Computed values

We ran r2SCAN on Cs2ScTe3O12 [R-3m] and found that its volume per atom is 15.4 Å³/atom.

When Y2Ni3CuAl4 [P-4m2] is calculated with r2SCAN, the volume per atom is 16.5 Å³/atom.

When HfVSe4 [C2/m] is calculated with r2SCAN+rVV10, the volume per atom is 23.5 Å³/atom.

When TiWCr2 [Fm-3m] is calculated with r2SCAN, the volume per atom is 13.9 Å³/atom.

When PdPt6Cu5 [P2/m] is calculated with r2SCAN, the volume per atom is 13.8 Å³/atom.

When Ni8CuB2 [C2/m] is calculated with r2SCAN, the volume per atom is 9.8 Å³/atom.

We ran r2SCAN on Y2NiIr4Si3 [P-4m2] and found that its volume per atom is 16.4 Å³/atom.

We ran r2SCAN on Ti2MoMn3 [P4/mmm] and found that its volume per atom is 13.1 Å³/atom.

When Cs3Mn3V4O16 [P-1] is calculated with r2SCAN+U, the volume per atom is 16.8 Å³/atom. Experimentally, Cs3Mn3V4O16 (P-1) has a volume of 16.60 Å³/atom (diffraction).

We ran r2SCAN on CaRuSb [P4/nmm] and found that its volume per atom is 22.9 Å³/atom.

We ran r2SCAN+U on RaSr2Mn2Si4O14 [C2] and found that its volume per atom is 13.0 Å³/atom.

We ran r2SCAN on Y3Rh2PtSn3 [P-62m] and found that its volume per atom is 21.2 Å³/atom.

When MgZr2Nb [P4/mmm] is calculated with r2SCAN, the volume per atom is 21.4 Å³/atom.

When La6SbAs3Se2 [C2/m] is calculated with r2SCAN+rVV10, the volume per atom is 29.9 Å³/atom.

When Gd4O4(BO3)Cl [P21/c] is calculated with r2SCAN, the volume per atom is 14.6 Å³/atom.

We ran r2SCAN on LaAc2CuS5 [Cmc21] and found that its volume per atom is 24.6 Å³/atom.

When Ba2TiTaO6 [Immm] is calculated with r2SCAN+U, the volume per atom is 13.6 Å³/atom.

We ran r2SCAN+rVV10 on PbSn5Cl12 [C2/m] and found that its volume per atom is 29.4 Å³/atom.

We ran r2SCAN on V4FeNi5 [P4/mmm] and found that its volume per atom is 11.5 Å³/atom.

When Y4CuS2 [Cmcm] is calculated with r2SCAN, the volume per atom is 23.7 Å³/atom.

We ran r2SCAN on Ag4CuF6 [P4/mnc] and found that its volume per atom is 13.7 Å³/atom.

When ScTiFe4 [F-43m] is calculated with r2SCAN, the volume per atom is 14.0 Å³/atom.

We ran r2SCAN+rVV10 on Cs4BeSb2 [R-3m] and found that its volume per atom is 49.1 Å³/atom.

When Ti2TaSb [Ama2] is calculated with r2SCAN, the volume per atom is 17.9 Å³/atom.